DFT results

formula, symmetry, case, experiment, method, remark, result
BiMg2O6As, #63, -, -, G0W0 from r2SCAN (with r2SCAN's spin-orbit coupling added), -, calculated G0W0+SOC direct band gap 5.41 eV; calculated minimum direct gap minus fundamental gap from G0W0 with spin-orbit coupling 0.00 eV
Ca16Al24Cr3O64S, #82, -, -, r²SCAN, -, net magnetic moment μ 0.00 μ_B/atom
RuU2C2, #139, -, -, r²SCAN, -, largest atom-resolved magnetic moment 0.88 Bohr magnetons; μ_0M 0.00 T; abs(P(E_F)) 0.00 %
cesium pentatitanate, #12, -, -, r2SCAN+U, the crystal is unstable, energy cost of O2 loss 7.67 eV per molecule
BiMoO4, Cmcm, -, -, "r2SCAN, with faces that a learned potential relaxed and DFT didn't", -, "nanoparticle formation energy ΔE_f at a size of 5 nm, using slab models relaxed only with a machine-learned interatomic potential -1.740 eV atom⁻¹"
ZnCa4O5, #79, -, -, r²SCAN, -, hole polaron level above the VBM 1.83 eV; E_ST (hole) 0.98 eV
ordered AlSb0.875P0.125, #216, -, -, HSE06, -, calculated electronic band gap 1.25 eV
half-Heusler niobium iron antimonide, -, -, -, r2SCANh, -, net magnetic moment μ 0.00 μ_B/atom
zinc-blende CdSe, F-43m, interstitial Li, -, a hydrogen-like model (on r2SCAN's band mass), a hydrogen-like estimate, donor ionization energy 0.01 eV; ionisation energy of the defect's deepest level with respect to the closer band edge 0.01 eV
delafossite CuFeO2, R-3m, -, -, "HSE06 (on a learned potential's structures, which DFT didn't relax again where its forces were small, with any size correction from that potential's own relaxations, and in HSE06's lattice)", -, HSE06 hybrid-functional diffusion barrier of copper vacancies along the easiest route 0.87 eV
Lu2Si2O7, C2/m, -, "volume 12.51 Å³/atom (293 K, diffraction)", r²SCAN, -, average volume per atom 12.5 Å³/atom
Al7GaIn8Cu16Se16S16, #1, -, -, r2SCANh, -, net magnetic moment μ 0.00 μ_B/atom